Crystal; Symmetry; System; measured; Functional; Remark; Result
hexagonal GeSb2Te4; R-3m, No. 166; electrons in the conduction band; -; r²SCAN with spin–orbit coupling; The undoped crystal's own electrons and holes change the coefficient by 10 μV/K or more up to 10¹⁸ per cm³ at 300 K, up to 10¹⁹ at 600 K and up to 10²⁰ at 900 K, and the second set's often at heavier doping and lower temperature too. Those values, of which some even have their sign reversed, hang on the gap, and on giving electrons and holes the same relaxation time. r2SCAN usually makes a gap too narrow. HSE06 gives these bands a gap of 0.21 eV; "Seebeck coefficient at 900 K (doping 1e+18 per cm³) 31 μV/K; Seebeck coefficient at 900 K (doping 1e+19 per cm³) -23 μV/K"
double perovskite Sr2FeIrO6; C2/m; 193Ir Mössbauer spectrum; -; r²SCAN; -; quadrupole splitting (Ir) 0.06 mm/s
CaYAg; I4mm, No. 107; -; -; r²SCAN; -; "plasma frequency 3.14 eV; rms Fermi velocity 3.98 ×10⁵ m/s; resistivity times mean free path 21.6 ×10⁻¹⁶ Ω m²; lowest plasma frequency 2.71 eV; highest plasma frequency 3.33 eV; resistivity times mean free path along best axis 19.7 ×10⁻¹⁶ Ω m²"
η-carbide-type Zr4Pd2O; -; -; Sommerfeld coefficient = 32.48 mJ/(mol K²) (from the heat capacity, on a polycrystal); r²SCAN; -; "energy above hull 2 meV/atom; states at Fermi level 0.65 per eV per atom; unenhanced Sommerfeld coefficient 10.71 mJ/(mol K²)"